DFT results

GGA-PBEsol predicts that AlCoPtNi (Pmmm) has a formation energy of -0.45 eV per atom.
GGA-PBE predicts that YScInN3 (P-3m1) (ordered, space group P-3m1, 0% unlike pairs) has a formation energy of -1.08 eV per atom.
PET-MAD-S 1.6 (machine-learned potential) predicts that ZnGa2S4 (Aem2) has a formation energy of -0.91 eV per atom.
PET-OMat-S (machine-learned potential) gives MnFePt6 (P4/mmm) (-0.8% biaxial strain in the (100) plane) an energy relative to the unstrained cell of 1.334 meV/atom and a mean in-plane stress, positive in tension of -1.867 GPa.
GGA-PBEsol predicts that LaScInN3 (Imm2) (keeping the YScInN3 lattice) (remark: doubtful) has a mean electronic relative permittivity of 10.55 and a long-wavelength refractive index (mean over directions) of 3.248.
WC gives Fe5Co2Pt2Ni (P4/mmm) a density of states within about 0.2 eV of the Fermi level of 0.808 states/eV per atom, a spin polarisation near the Fermi level of -50.85 % and a largest spin moment on one atom of 2.705 μB.
B3LYP gives Al4P3Bi (Amm2) a computed smallest direct gap of 1.204 eV.
revPBE gives a 2D form of MoReS2Se2 a computed band gap of 0.00 eV.
MACE-MPA-0 (machine-learned potential) gives HfZr4AlN6 (Pm) a formation energy of -1.57 eV per atom.
r2SCAN+rVV10 gives L12 Ni3Si a density of states within about 0.2 eV of the Fermi level of 0.543 states/eV per atom, a mean Fermi velocity of 1.567 10⁵ m/s, a shear modulus (Hill average) of 120.5 GPa, a Young's modulus (Hill average) of 310.0 GPa, an elastic constant C11 of 354.7 GPa and an elastic constant C12 of 185.5 GPa. Experimentally, it has a Young's modulus of 139.3 GPa.
r2SCAN+rVV10 predicts that Sc2InGaO6 (R3) has an electron effective mass of 0.43 electron masses.
rVV10 predicts that TiS2 (P6_3/mmc) (-0.5% uniaxial deformation along [0001]) has a mean transverse strain of 0.038 %.
SevenNet-0 (machine-learned potential) gives YNbO4 (P-4m2) (pressure: 10 GPa) (remark: doubtful) a volume of 11.0 Å³ per atom. As measured, YNbO4 (C2/c) at ambient pressure has a volume of 12.36 Å³/atom (diffraction).
r2SCAN meta-GGA predicts that CdInS2Br (C2/m) has a mean distance from the In site to its 5 nearest neighbours of 2.636 Å.
RPBE predicts that BaPbO2S (P4/mmm) (remark: doubtful) has a density of states within about 0.2 eV of the Fermi level of 0.281 states/eV per atom.
r2SCAN+rVV10 predicts that a 2D form of ordered CrI0.5Br2.5 (biaxially strained in plane by -1%) (remark: doubtful) has an electron affinity of 4.62 eV.